Computed values

We ran RPBE on Ge5Si7 (space group Cm, no. 8) (remark: doubtful) and found that its electron effective mass is 0.30 m₀.
When WMoRu5Ir (space group Amm2, no. 38) is calculated with DFT (r2SCAN), the V/N is 14.1 Å3/atom.
We ran WC on HfSnO4 (space group Cmmm, no. 65) and found that its V/N is 12.5 Å3/atom.
When unstrained Mn2Sb (P4/nmm) is measured, the volume is 18.17 Å³/atom (diffraction). We ran DFT-PBE on tetragonal Mn2Sb ([001] axis strained uniaxially by +1.5%) and found that its V/N is 16.5 Å3/atom.
We ran DFT-PBEsol on MoNi2Sn (space group Fm-3m) (+1.5% biaxial strain in the (001) plane) and found that its total magnetic moment per atom is 0.25 μB per atom.
We ran HSE06@PBE on CdSn2ZnO4 (space group P4mm, no. 99) and found that its computed minimum direct band gap is 1.812 eV.
When WMoSe4 (space group P-6m2) is calculated with rev-vdW-DF2, the arithmetic mean of the Voigt and Reuss shear moduli is 36.41 GPa, the VRH Young's modulus is 87.89 GPa, the C11 is 184.0 GPa, the C12 is 39.92 GPa and the C13 is 11.68 GPa.
We ran DFT-PBEsol on SnBi (space group Cmce, no. 64) ([010] axis strained uniaxially by -2.25%) and found that its DOS within ~0.2 eV of EF is 0.546 states/eV per atom.
We ran DFT-PBEsol on Co2GeSi (space group Pmn21) and found that its crystallographic density Dx is 7.586 g/cm³, its mean nearest-neighbour distance is 2.285 Å, its a is 2.961 Å, its b-axis lattice constant is 5.394 Å, its length of lattice vector c is 5.991 Å and its ⟨d⟩ from the Co site to its 10 NNs is 2.516 Å.
When unstrained FeO (Fm-3m) is measured, the volume is 10.12 Å³/atom (298 K, diffraction). We ran DFT-PBE on B1 FeO ([111] axis strained uniaxially by +3%) and found that its V/N is 10.0 Å3/atom.
We ran PBE+D3(BJ) on HfZrTa2S8 (space group P2/m, no. 10) and found that its V/N is 19.8 Å3/atom.
When W4TaN5 (space group I4/m, no. 87) (at 3 GPa) is calculated with vdW-DF2, the DOS within ~0.2 eV of EF is 0.415 states/eV per atom.